With r2SCAN+rVV10, we obtain for the (001) surface of Ge5SeS4 [C2/m] (remark: perhaps lowered by a distortion) an E_surf of 0.3 J/m^2. Calculations on monoclinic HgCN₅H₂ [P2₁/c, No. 14] with r2SCAN+rVV10 yield a theoretical density of 4.47 g cm⁻³, an energy relative to competing phases of 256 meV/atom and an atomization energy per atom of 4.01 eV per atom. Calculations on the point defect Heᵢ in cubic Y₄CoGa₁₂ [Im3̄m, No. 229] with r2SCAN yield a binding energy of a single interstitial He atom of -2.72 eV, a ΔV on adding one He atom of 14.6 Å3 and a change in total magnetic moment of the cell on adding one He atom of 0.00 μ_B. With r2SCAN, we obtain for orthorhombic PuNi₂Ga [Pmma, No. 51] a largest site-resolved magnetic moment of 4.72 μ_B, a saturation magnetisation μ_0M_s of 0.00 T, a spin polarization ratio at the Fermi energy (absolute value) of 0.00 % and an energy gain of the FM state over the most stable alternative spin configuration of -13 meV per magnetic atom. With the study of a defect (r2SCAN+rVV10, against HSE06's band edges, with one trapped carrier's self-interaction removed), we obtain for the point defect As(Si) in dehydroxylated pyrophyllite (Al₂Si₄O₁₁) [P1̄, No. 2] a defect formation energy for a midgap Fermi level, minimized over the allowed atomic chemical potentials of 1.54 eV. Calculations on rhombohedral Rb₂BaOsO₆ [R3̄, No. 148] with r2SCAN yield a magnetic moment per atom of 0.0 μB per atom. Calculations on orthorhombic MgGeN2 [Pna21] with HSE06 yield a calculated VBM–CBM gap of 4.2 eV. Experiment gives MgGeN2 (Pna21) a band gap of 4.28 eV (film, optical transmittance). With r2SCAN, we obtain for orthorhombic NaHf₄N₅ [Immm, No. 71] an enthalpy of formation of -1.8 eV per atom.